Computed values

cubic ordered Fe2CoSn0.25Ge0.75 in P-43m, no. 215 by r²SCAN → enthalpy of formation -0.05 eV/atom
tetragonal MoIn2O6 in I-42m, no. 121 by LAK → volume 13.2 Å^3/atom
MnPt7 in I4/mmm, on the lattice of TiPt7 by v2-sregTM → magnetic moment 0.63 Bohr magnetons per atom
AgPbI3 in Cmcm by r²SCAN → enthalpy of formation -0.63 eV/atom
Bi2Ta2O7 in Fd-3m, on the lattice of Bi2Ir2O7 by mBEEF → density of states within about 0.4 eV of the Fermi energy 0.528 states/eV per atom
Pt2NiSi in Fmmm, on the lattice of Pt2NiGe by GGA-PBEsol (remark: doubtful: the average over energy may be far from the value at the Fermi level itself, and can even change the other way) → density of states within about 0.4 eV of the Fermi energy 0.542 states/eV per atom
H-type La2Si2O7 by HSE → calculated band gap 6.84 eV
tetragonal In2CaAs in P4/mmm, no. 123 by r²SCAN → enthalpy of formation -0.51 eV/atom
U3Sb4 in I-43d, +0.8% biaxial strain in the (111) plane by GGA-PBEsol → magnetic moment 0.86 Bohr magnetons per atom; vs expt.: unstrained U3Sb4 (Th3P4 type, I-43d): saturation moment per atom = 0.669 μB
orthorhombic HfTe5 in Cmcm, no. 63 by rev-vdW-DF2 → volume 33.2 Å^3/atom; vs expt.: volume = 32.95 Å³/atom (diffraction)
tetragonal MnNi3Y2Ge4 in P-4m2, no. 115, -1.6% biaxial strain parallel to (001) by GGA-PBEsol → magnetic moment 0.22 Bohr magnetons per atom
monoclinic ordered Mo0.25W0.75Te2 in Cc, no. 9 by rVV10 → volume 27.0 Å^3/atom
NbSn in I4/mmm by r²SCAN → ρ 7.780 g/cm^3, average nearest-neighbor distance 2.881 Å, a-axis length 3.464 Å, lattice parameter c 15.05 Å, average of the 13 shortest interatomic distances from the Nb site 3.072 Å
tetragonal Ga8CuFeRh6 in I4/mmm, no. 139 by MACE-MPA-0 (machine-learned potential) → min. optical phonon freq. at Γ (imag. as negative) 60.95 1/cm
Ni2V2O7 in C2/c by r²SCAN+rVV10 (remark: not the ground state) → largest atomic spin magnetic moment 1.630 μ_B
orthorhombic ZnNiCoO4 in Imma, no. 74, keeping the CoPdZnO4 lattice by GGA-PBEsol → average nearest-neighbor distance 1.945 Å, average of the 6 shortest interatomic distances from the Ni site 2.014 Å